First-principles data

| crystal | space group | case | theory | result | experimental value |
|---|---|---|---|---|---|
| Na4RuIrO6 | #5 | - | DFT-PBEsol | a-axis lattice constant 5.425 Å; b-axis lattice constant 9.391 Å; cell parameter along the c axis 5.578 Å; mass density 5.958 g/cm3; average nearest-neighbor distance ⟨dNN⟩ 2.103 Å; conventional unit cell angle β 109.3 ° | - |
| β-quartz SiO2 | - | - | DFT-r2SCAN | theoretical smallest valence-to-conduction band gap at the same k-point 6.463 eV | SiO2 (P42/mnm): optical gap 8.75 eV (single crystal, 290 K, optical absorption threshold) |
| MnBr2 | - | ultrathin sheet, under an in-plane biaxial strain of +0.5% | DFT-PBE | valence band maximum below the vacuum level 6.05 eV | - |
| TaHfSe4 | #10 | under +0.75% shear between [010] and [001] | PBE+D3(BJ) | average nearest-neighbor distance ⟨dNN⟩ 2.612 Å; shortest Se–neighbor distance in the first coordination shell 2.603 Å; largest Se–ligand distance in the first coordination shell 2.656 Å | - |
| ordered Cs0.75Rb0.25 | #225 | under biaxial strain of -1% in the (111) plane | CHGNet 0.3.0 (machine-learned potential) | cell volume per atom 104.1 Å^3/atom | - |
| ordered GaSe0.75S0.25 | #156 | - | GW (G₀W₀@PBE) | theoretical electronic band gap 1.93 eV | - |
| beta-quartz GeO2 | - | - | mBJ | average electron effective mass 0.48 m0 | - |
| tetragonal rutile SnO2 | - | external pressure of 4.5 GPa | HSE03 | theoretical smallest valence-to-conduction band gap at the same k-point 2.413 eV | SnO2 (rutile, P42/mnm) at ambient pressure: band gap 3.5 eV |
| AlB3N3P | #25 | external pressure of 3 GPa | DFT (LDA) | theoretical electronic band gap 1.07 eV | - |
| Cu2V2O7 | #12 | - | rSCAN | net magnetization 0.00 μB/atom | - |
| ordered Hf0.25Zr0.75O2 | #25 | under biaxial strain of +1.5% in the (010) plane | SevenNet-l3i5 (machine-learned potential) | ΔE vs. the undeformed cell 3.447 meV atom⁻¹; avg. in-plane stress (+ = tension) 3.028 GPa | - |
| GeSi11 | #8 | under biaxial strain of +3.6% in the (001) plane | Tersoff (force field) | ΔE vs. the undeformed cell 26.04 meV atom⁻¹; avg. in-plane stress (+ = tension) 5.529 GPa | - |